optB86b-vdW run on VCuNi [P-6m2, #187] finished: DOS within ~0.2 eV of E_F = 0.890 states/eV per atom, Fermi-surface average of v_F = 2.981 10⁵ m/s
LDA (VWN) run on Rb2K2BeP2 [R3m] finished: calculated band-gap energy = 0.8 eV
HISS run on HfAu4 [I4/m] finished: DOS within ~0.2 eV of E_F = 0.167 states/eV per atom
r²SCAN run on ordered PdGe0.5Si0.5 [Pmc2_1, #26] finished: calculated band-gap energy = 0.0 eV
PET-OMAD-S (machine-learned potential) run on Mg3BN3 [P4/mmm, #123] finished: G_VRH = 61.58 GPa, aggregate Young's modulus Y (VRH) = 157.9 GPa, C11 = 261.5 GPa, C12 = 33.25 GPa, C13 = 58.98 GPa, C33 = 263.9 GPa
BEEF-vdW run on ordered Sn0.5Si0.375Ge0.125 [Cm, #8] (remark: doubtful: it includes the strain energy of another functional's geometry) finished: alloy formation enthalpy from the P-6m2 parent compounds SnGe and SnSi = 5.106 meV atom⁻¹
r²SCAN run on Ga2Al2N3Sb [Amm2, #38] finished: E_form = -0.4 eV/atom
GGA-PBEsol run on CaAg4P2 [Cmmm, #65], at 10 GPa finished: volume = 16 Å^3/atom
GGA-PBEsol run on Al3BP4 [P-4m2, #115] finished: calculated E_g^dir = 0.799 eV
SOGGA run on Ag2HgSiS3Se [Cm, #8] (remark: without LO-TO splitting) finished: top zone-centre optical mode = 504 1/cm
LDA run on MoVP [P-62m, #189] (remark: doubtful: it includes the strain energy of another functional's geometry) finished: E_form = -0.7 eV/atom
GGA-PBEsol run on Ti2InB2 [Cmmm, #65] finished: EPC constant λ = 0.281, electron mean free path (EMFP) at 300 K = 9.080 nm
HSE run on NbMoB2 [Amm2] finished: DOS within ~0.2 eV of E_F = 0.322 states/eV per atom, Fermi-surface average of v_F = 6.686 10⁵ m/s
DD-r2SCANH run on SrZnO2 [R-3m] finished: calculated band-gap energy = 5.1 eV; vs observed: SrZnO2 (Pnma): band gap 3.95 eV (nanostructure, optical absorption edge)
mBJ run on MgCd2Zn5Se8 [P3m1, #156] finished: calculated E_g^dir = 2.358 eV
r²SCAN run on Ta2Nb2AsN3 [Pmm2, #25], +0.8% biaxial strain in the (001) plane finished: lattice parameter along the a axis = 3.008 Å, lattice parameter b = 3.056 Å, unit-cell edge length c = 10.92 Å, mass density = 11.00 g/cc, average distance from each atom to its closest neighbor = 2.310 Å, shortest N–neighbor distance in the first coordination shell = 2.275 Å
r²SCAN run on K4CaSnSe2Te2 [Pm, #6] finished: mass density = 2.936 g/cc, average distance from each atom to its closest neighbor = 2.955 Å, lattice parameter along the a axis = 9.492 Å, lattice parameter b = 4.595 Å, unit-cell edge length c = 9.652 Å, angle between the a and c axes of the conventional cell = 101.9 deg
SCAN run on LuTlS2 [R-3m, #166], on the lattice of LuTlSe2 finished: calculated band-gap energy = 1.5 eV
GGA-PBEsol run on MgSiO3 [R3c, #161] finished: polarization-averaged long-wavelength refractive index = 1.831, optical anisotropy Δn (n_e − n_o) = 0.008; vs observed: MgSiO3 (enstatite (orthorhombic), Pbca): size of the birefringence 0.009; MgSiO3 (clinoenstatite): refractive index 1.66 (at 589 nm, single value)
LAK run on Ba2ZrTiN4 [P4mm], +1.2% biaxial strain in the (001) plane finished: calculated band-gap energy = 1.4 eV
r2SCAN+rVV10 run on WRu2Si [P4/mmm, #123] (remark: doubtful: it includes the strain energy of another functional's geometry) finished: E_form = -0.4 eV/atom
GGA-PBEsol run on hawleyite (CdS) (remark: doubtful) finished: static ε_r = 10; vs observed: CdS (P63mc): static permittivity 9.02 (300 K, for shear acoustic mode)
r²SCAN run on Zr2CoNi [P2_1/m, #11], at 12 GPa finished: lattice parameter along the a axis = 5.099 Å, lattice parameter b = 3.969 Å, unit-cell edge length c = 6.287 Å, mass density = 8.222 g/cc, average distance from each atom to its closest neighbor = 2.573 Å, shortest Zr–neighbor distance in the first coordination shell = 2.560 Å
r2SCAN0 run on Ca3Ga2As4 [C2/c], on the lattice of Ca3Ga2P4 finished: calculated band-gap energy = 2.1 eV
r²SCAN run on TlLaTe2 [R3m, #160] finished: E_form = -1.3 eV/atom
GGA-PBEsol run on AgZnVS3O [P1, #1] (remark: doubtful) finished: directionally averaged hole effective mass (harmonic mean) = 0.982 m0
HSE run on ordered Mg0.75Zn0.25O [R-3m, #166] finished: calculated E_g^dir = 5.176 eV
HSE run on Ge7C [Pmm2, #25] finished: E_form = 0.3 eV/atom
GGA-PBEsol run on AgCdSeF [P4/nmm, #129] finished: calculated band-gap energy = 0.0 eV
r²SCAN run on ZrCuSn [P-6m2, #187] finished: E_form = -0.4 eV/atom
GGA-PBEsol run on Mg2CdZnO4 [R-3m, #166], at 5 GPa (remark: without LO-TO splitting) finished: top zone-centre optical mode = 620 1/cm
WC run on Nb3MoRu2 [P4/mmm, #123] finished: E_form = -0.2 eV/atom